How well do first-principles methods describe LaRhAsO (P4/nmm)?

Lattice constant a: calculated: DFT-r2SCAN 4.112 Å | lab: 4.123 Å
Lattice constant c: calculated: DFT-r2SCAN 8.625 Å | lab: 8.469 Å